First-principles data

PBE+D3(BJ) predicts that ordered Hf0.5Zr0.5S2 (P-3m1) (-3% uniaxial strain along [1-100]) has a lattice parameter a of 3.540 angstrom, a c-axis length of 23.03 angstrom, a density of 5.190 g/cm3, a mean nearest-neighbor separation of 2.522 angstrom, a smallest first-neighbour distance of zirconium of 2.530 angstrom and a maximum distance from Zr to its first-shell neighbors of 2.552 angstrom.
MACE-MPA-0 (machine-learned potential) gives PtAuRuAl (Pmmm) (at 9 GPa) a cell volume per atom of 14.6 A^3/atom.
GGA-PBE predicts that WN (P63/mmc) has an electronic density of states near the Fermi level (within about 0.2 eV) of 0.319 states/eV per atom.
PW91 gives Sn2PbSi (P-4m2) a formation energy from the elements of 0.22 eV per atom.
GGA-PBEsol gives AlBAs2 (I212121) (-3% uniaxial strain along [001], other dimensions held) a directionally averaged hole effective mass (harmonic mean) of 0.262 m_e, a strain energy per atom of 7.094 meV/atom and a uniaxial stress (tension positive) of -4.234 GPa.
DFT-LDA gives InS (C2/m) a cell volume per atom of 22.2 A^3/atom. In experiments on InS (Pnnm), the volume is 23.29 Å³/atom (diffraction).
GGA-PBEsol gives LaTaO4 (Cmc21) (+2.4% biaxial strain in the (001) plane) a cell volume per atom of 13.9 A^3/atom. When unstrained LaTaO4 (Cmc21) is measured, the volume is 13.70 Å³/atom (diffraction).
MACE-MPA-0 (machine-learned potential) gives Cd3STe2 (P-3m1) a cell volume per atom of 26.2 A^3/atom.